Simulation summary

| Formula | Space group | System | experimental value | Theory | Remark | Result |
|---|---|---|---|---|---|---|
| Nb₃IrPt₂ | P4/mmm | - | - | PET-OMat-S (machine-learned potential) | - | Hill shear modulus 106.9 GPa; VRH Young's modulus 277.2 GPa; second-order elastic constant C11 428.1 GPa; second-order elastic constant C12 86.05 GPa; second-order elastic constant C13 154.9 GPa; second-order elastic constant C33 394.9 GPa |
| TiFe₃Al₂ | P4/mmm | - | - | PBEsol | - | total magnetic moment per atom 0.22 μB/atom |
| MgZn2S2Te | Imm2 | - | - | PBEsol | - | atomic volume 23.2 Å^3/atom |
| Co2B | I4/mcm | - | ordered moment = 0.81 μB (single crystal, for Co, magnetometry) | LDA | - | electronic density of states near the Fermi level (within about 0.4 eV) 1.151 states/eV per atom; degree of spin polarisation around EF -37.51 %; maximum local spin moment 0.725 Bohr magnetons |
| WF5 | C2/c | -1.2% biaxial strain in the (001) plane | - | r2SCAN+rVV10 | - | atomic volume 12.9 Å^3/atom |
| Gd₃GaO | Pm3̄m | -1.2% uniaxial strain parallel to [001] | - | PBEsol | not the ground state | calculated E_gap 0.00 eV |
| CaLa₂CrO₆ | R3̄ | - | - | r2SCAN | - | density ρ 5.893 g/cm^3; ⟨dNN⟩ 2.047 Å; cell length a 5.799 Å; c-axis lattice parameter 13.52 Å; ⟨dNN⟩ (Cr site, 6-fold coordination) 1.921 Å |
| Sr2Al3Ge | R-3m | - | - | HSE06 | - | calculated E_gap 0.00 eV |
| AuSbS3 | Cmc21 | - | - | HSE06+D3(BJ) | doubtful | average electron effective mass 0.56 m_0 |
| CdAlAsS | R3m | - | - | MACE-MPA-0+D3(BJ) (machine-learned potential) | - | second-order elastic constant C44 17.11 GPa; Poisson's ratio (Hill) 0.365; aggregate compressional wave velocity VP 4.626 km/s; S-wave velocity of the polycrystalline material 2.130 km/s; elastic Debye temperature θD 248.3 K |
| BeZn₄SeTe₄ | Imm2 | - | - | r2SCAN | without LO-TO splitting | highest-frequency Γ mode without LO–TO splitting 464 cm-1 |
| PdBaAs | P6̄m2 | - | - | LDA | - | elastic Debye temperature θD 228.5 K |
| CsTlIn2Cl4 | P2/m | - | - | PET-OMat-S (machine-learned potential) | - | lowest optical-branch frequency at the BZ center (negative for an imaginary mode) -56.96 cm-1 |
| ScAlN2 | P4/mmm | +2.4% biaxial strain in the (001) plane, other dimensions held | - | DD-r2SCANH | - | calculated E_gap 1.94 eV |
| ZrZn₂ | P6₃/mmc | - | ZrZn2 (Fd-3m): volume = 16.86 Å³/atom (diffraction) | vdW-DF3-opt2 | - | atomic volume 16.7 Å^3/atom |
| Ru₂PtNi | Pmm2 | - | - | MACE-MPA-0 (machine-learned potential) | without LO-TO splitting | highest-frequency Γ mode without LO–TO splitting 186 cm-1 |
| BaCuO₄ | P1̄ | - | - | TASK | - | calculated E_gap 1.17 eV |
| HfTaNbC₃ | P3̄m1 | - | - | PET-OMat-S (machine-learned potential) | without LO-TO splitting | highest-frequency Γ mode without LO–TO splitting 685 cm-1 |
| Ti₂Pt₃Ga | P4/mmm | - | - | rVV10 | - | E_form -0.74 eV atom⁻¹ |
| FrLiHgTeSe | C2221 | - | - | PBEsol | - | atomic volume 30.9 Å^3/atom |
| Cs₂Li₄Br₃Cl₃ | I222 | - | - | HISS+SOC | - | calculated E_gap 6.66 eV |
| La₆Sb₂BiAs₃ | C2 | - | - | v2-sregTM | - | electronic density of states near the Fermi level (within about 0.4 eV) 0.168 states/eV per atom |
| Sn₂Si₂CGe₃ | Amm2 | uniaxial ε_[001] = -4.5%, ε⊥ = 0 | - | PBEsol | doubtful: the k-mesh, or the interpolation on it, may be too coarse | electronic density of states near the Fermi level (within about 0.2 eV) 0.151 states/eV per atom |
| TaAgPd | Ama2 | - | - | PBEsol | - | mean bond length at the Ag site for 10-fold coordination 2.808 Å |